DFT results

formula; symmetry; case; theory; remark; work function [eV]; measured
CsAgF3; I4/mcm; (100) surface, 12.6 Å film; WC; -; 6.31; -
molybdenum mononitride (MoN); P63/mmc; (11-20) slab, 4.2 Å film; PBEsol; -; 4.10; MoN (phase not stated): work function 5.33 eV (capacitor top electrode material)
rutile-type ruthenia(001) slab; -; 6.2 Å film; PBEsol; -; 4.47; RuO2 (P42/mnm): work function 5 eV
ε-copper(I) antimonide(100) slab; -; 4.3 Å film; PBE; -; 4.33; -
tungsten(IV) telluride (WTe2); -; Ta_W in a sheet, 14.3% Ta; HSE06; -; 5.05; -
FeMn(110) slab; P4/mmm; 5.1 Å film; PBE; doubtful; 4.80; -
titanium disilicide (TiSi2); -; (100)-cut slab, about 7 Å thick, with Ta for the outermost Ti; LDA; -; 4.40; -
WTaS2Se2; Cm; 2D form, 2 layers; PBE+D3(BJ); doubtful; 5.75; -
Ru3Cu; P-6m2; (11-20) surface, 8.1 Å film; PBE; -; 4.35; -
HfSeTe; P3m1; 2D form, 1 layer; LDA; doubtful; 5.06; -
NbTi2Zr2N5(010) slab; Immm; 6.6 Å film; PBE; -; 2.57; -
tetragonal tungsten monoboride(110) slab; -; 6.7 Å film; PBE; -; 4.62; -
Al2Ba3Si2; -; (010)-cut slab, about 10 Å thick, with La for the outermost Ba; optB86b-vdW; -; 3.17; -
Sn2AuPt(11-20) slab; P-3m1; 4.3 Å film; PBE; -; 4.13; -
CsCl-type ruthenium monosilicide(110) slab; Pm-3m; 12.4 Å film; PBEsol; -; 5.05; -
rock-salt scandium monosulphide(110) slab; -; 5.5 Å film; PBEsol; -; 2.93; -
PtNiGeSi; Pmn21; (100) surface, 7.1 Å film; LDA; -; 4.85; -
hafnium monosilicide (HfSi); P63/mmc; (10-10) slab, 12.9 Å film; PBEsol; -; 4.55; -
TaP4(101) slab; P4/mmm; 5.4 Å film; PBE; -; 4.68; -
1T-tantalum disulphide; -; 2D form, 4 layers; r2SCAN+D3(BJ); -; 5.12; TaS2 (P-3m1): work function 5.2 eV
zinc-blende tantalum(IV) carbide(110) slab; -; 5.1 Å film; WC; -; 3.95; TaC (Fm-3m): work function 3.7 eV (in vacuum, approximate)
Sn2NiPt(010) slab; Pnnm; 7.1 Å film; PBE; -; 4.29; -
Nb2Ta2CN3(010) slab; C2/m; 7.5 Å film; r2SCAN; -; 4.19; -
ordered PbS0.5Se0.5(11-20) slab; R-3m; 6.4 Å film; PBEsol; -; 4.38; -